{"compound": "BaSrCu4B4O12", "space_group": "#97", "method": "HSE06 hybrid DFT", "remark": "not the ground state", "net magnetic moment μ [Bohr magnetons per atom]": 0.18}
{"compound": "In2SeS", "space_group": "#160", "system": "neutral In vacancy (next to 1 In and 3 Se), 28-atom cell, from the pure elements", "method": "PBE+D3(BJ)", "E_form [eV]": 2.55}
{"compound": "Sn3SSe5", "system": "neutral Se vacancy (site 1 of 5) in a sheet, 27-atom cell", "method": "DFT (PBEsol)", "remark": "doubtful", "IP [eV]": 5.50}
{"compound": "LiMg", "space_group": "Amm2", "system": "neutral H interstitial, under -1.5% of biaxial strain in the (10-10) plane, 32-atom cell", "method": "PBE+D3(BJ)", "electronic DOS in a window of about ±0.4 eV centered on the Fermi energy [states/eV per atom]": 0.421}
{"compound": "VNbC2", "space_group": "P-6m2", "system": "neutral Nb vacancy, 36-atom cell", "method": "DFT (PBEsol)", "electronic DOS in a window of about ±0.4 eV centered on the Fermi energy [states/eV per atom]": 0.681, "highest spin moment of any atom [Bohr magnetons]": 0.007}
{"compound": "Pb7S6Se", "space_group": "#12", "method": "r2SCAN meta-GGA", "remark": "doubtful", "orientationally averaged effective hole mass (harmonic average) [m₀]": 0.148}
{"compound": "MoW2N3", "space_group": "#155", "method": "r2SCAN meta-GGA", "electronic DOS in a window of about ±0.4 eV centered on the Fermi energy [states/eV per atom]": 0.523}
{"compound": "ε-titanium monoxide", "system": "(10-10) surface plane, 7.3 Å film", "method": "DFT (PBE)", "surface formation energy [J/m^2]": 1.88}
{"compound": "SnGeSeTe", "space_group": "#160", "system": "(11-20) surface plane, 8.5 Å film", "method": "DFT (PBEsol)", "EA [eV]": 4.11}
{"compound": "silver thiophosphate", "space_group": "#31", "system": "(100) surface plane, 7.5 Å film", "method": "HSE06@PBE", "theoretical band gap [eV]": 3.26, "experiment": "bulk Ag3PS4 (Pmn21): band gap 2.43 eV (powder, diffuse reflectance)"}
{"compound": "Cs2Cd2I5Br", "space_group": "#139", "method": "r2SCAN meta-GGA", "formation energy per atom [eV/atom]": -1.31}
{"compound": "rock-salt hafnium nitride", "space_group": "#225", "system": "Hf-site W, 25% W", "method": "DFT (PBE)", "electronic DOS in a window of about ±0.4 eV centered on the Fermi energy [states/eV per atom]": 0.385}